First-principles data

Within DFT-r2SCAN, monoclinic Cs₂CuHS₂ (space group P2₁/m, #11) is found to have a magnetic moment of 0.00 μB/atom.
YGa (space group Pm-3m) was studied in DFT-r2SCAN, where its magnetic moment equals 0.00 μB/atom.
Within r2SCAN+U+rVV10, tetragonal FeMoO₄Cl (space group P4/nmm, #129) is found to have a volume per atom of 16.1 Å³/atom. As measured, it has a volume of 16.24 Å³/atom (diffraction).
Within DFT-r2SCAN, monoclinic lanthanum rhodium silicide La₂RhSi₂ (space group C2/m, #12) is found to have a magnetic moment of 0.00 μB/atom.
orthorhombic CaHPO₄ (space group Cmc2₁, #36) was studied in DFT-r2SCAN, where its calculated bandgap energy equals 5.53 eV.
Within r2SCAN, Ge, doped with 10^19.78 cm⁻³ Ga, grown at 700 °C (remark: in holes, at the solubility limit) is found to have a doping limit in cm⁻³ (log10) of 20.82.
Ir/Ni1/Co3/Cu1/Ag1 at −1.5% strain was studied in DFT-PBEsol, where its strain energy per unit area of the magnetic layer and its cap equals 2.43 J/m².
tetragonal Sr₄NTe₂F (space group P4mm, #99) was studied in DFT-HSE06, where its calculated bandgap energy equals 1.22 eV.
corundum-type Mg₄Ta₂O₉ (space group P-3c1, #165) was studied in DD-r2SCANH with spin-orbit coupling, where its smallest vertical gap relative to the band gap Eg, both from DD-r2SCANH equals 0.00 eV.
tetragonal praseodymium rhodium germanide PrRhGe(0 0 1) (space group P4/nmm, #129) was studied in DFT-r2SCAN, where its work function equals 2.40 eV.
The (0001) surface of TaON (space group R-3m) was studied in r2SCAN+D4, where its specific surface energy equals 0.13 J/m².
monoclinic SnGeO₄ (space group P2/c, #13) was studied in DFT-HSE06, where its calculated bandgap energy equals 3.53 eV.